formula & symmetry & method & volume per atom [Å3/atom] & experiment \\
\hline
strontium phosphide Sr$_{5}$P$_{4}$ & Cmce & r2SCAN+rVV10 & 27.5 & - \\
Tl$_{2}$CdGeO$_{4}$ & Pmn2$_{1}$ & r2SCAN+rVV10 & 18.2 & - \\
Sc3Zr & P21/m & r2SCAN & 24.5 & - \\
YCuGa2 & R-3m & r2SCAN & 18.6 & - \\
LiY2Ti2O5S2 & Immm & r2SCAN & 14.0 & volume 13.95 Å³/atom (diffraction) \\
Au-Mn-Al compound Au$_{2}$MnAl & P4/mmm & r2SCAN & 16.1 & - \\
rubidium magnesium scandium chloride RbMgScCl$_{6}$ & P$\bar{3}$1c & r2SCAN+rVV10 & 29.0 & - \\
francium lead fluoride Fr$_{3}$Pb$_{2}$F$_{7}$ & I4/mmm & r2SCAN & 24.5 & - \\